Computed values

* Cu5Ga in No. 65, (001) plane strained biaxially by +2%: PET-OMat-S (machine-learned potential) (remark: without LO-TO splitting) highest-frequency Γ mode without LO–TO splitting 223 cm⁻¹
* Si4GeSn3 in No. 160: PBEsol (remark: without LO-TO splitting) highest-frequency Γ mode without LO–TO splitting 439 cm⁻¹
* SrCuTeF in No. 129, -1.2% strain applied along the [100] axis: LDA total energy per atom referenced to zero strain 0.876 meV per atom, σ (uniaxial, tension positive) -1.129 GPa
* BaRuF6 in No. 166: SevenNet-l3i5 (machine-learned potential) C44 15.06 GPa, VRH Poisson's ratio 0.336, v_L (polycrystal) 4.015 km/s, polycrystalline transverse sound velocity 1.998 km/s, θ_D from the mean sound velocity 268.9 K
* CaAg2P in Cm: HISS bulk modulus B_0 54 GPa
* Au2AgZn4 in No. 166, keeping the Au2CuZn4 lattice: r2SCAN+SOC N(E) within ~0.2 eV of E_F 0.243 states/eV per atom
* Nb2O5 in C2/m, +0.8% uniaxial strain along [100]: r2SCAN+rVV10 (remark: doubtful: it relaxed to a cell whose proportions differ from the given one's by over 8%) total energy per atom referenced to zero strain 0.147 meV per atom, σ (uniaxial, tension positive) 0.359 GPa
* TiMo2NbC4 in No. 25: LDA E_form -0.40 eV atom⁻¹
* NaAgN2O6 in No. 148: PBEsol (remark: doubtful) directional harmonic mean hole mass ⟨1/m_h*⟩⁻¹ 4.745 m₀
* Ge3Si3C2 in No. 25, at 4.5 GPa: HSE06 volume per atom 15.3 Å3/atom
* GaAl2P3 in No. 156, (0001) plane strained biaxially by -2.4%: DD-RSH-CAM calculated energy gap 2.06 eV
* NiCuAl in No. 63, (010) plane strained biaxially by +1.2%: HSE06 volume per atom 12.0 Å3/atom
* Ca2ThS4 in No. 65: SevenNet-l3i5 (machine-learned potential) E_form -2.04 eV atom⁻¹
* LuCuSnS3 in P21/m: HSE06 calculated minimum direct energy gap 2.403 eV, directional harmonic mean hole mass ⟨1/m_h*⟩⁻¹ 0.615 m₀
* Zr2Mo3Ir in R-3m: SevenNet-l3i5 (machine-learned potential) volume per atom 18.0 Å3/atom
* MgBeZn4S6 in No. 156, keeping the MgBeZn4Se6 lattice: r²SCAN average distance from each atom to its closest neighbor 2.399 Å, mean distance between the sulfur site and the 4 closest atoms 2.442 Å
* Hg2Zn4S3Se3 in P3m1, +1% uniaxial strain along [0001]: vdW-DF3-opt2 volume per atom 23.4 Å3/atom
* Zr4C2SbP in No. 187: HISS volume per atom 16.6 Å3/atom
* RbCl2 in No. 12: HISS volume per atom 37.4 Å3/atom
* Ca2PF in Pmmn, +3% biaxial strain in the (001) plane: MACE-MPA-0 (machine-learned potential) volume per atom 22.2 Å3/atom
* NbN in No. 225: HSE06 volume per atom 10.5 Å3/atom; vs observed: volume 10.57 Å³/atom (diffraction)
* Hf2PdAg in No. 225: vdW-DF2 E_form -0.20 eV atom⁻¹
* Cu2Ag in P4/nmm: PET-OMat-S (machine-learned potential) (remark: doubtful: the cell is unstable against strain in DFT) C11 106.3 GPa, C12 115.3 GPa, C13 88.61 GPa, C33 158.3 GPa, C44 -29.16 GPa
* Cu2ZnSnSe2S2 in No. 113, superlattice with 2/2 periodicity: TM calculated energy gap 0.00 eV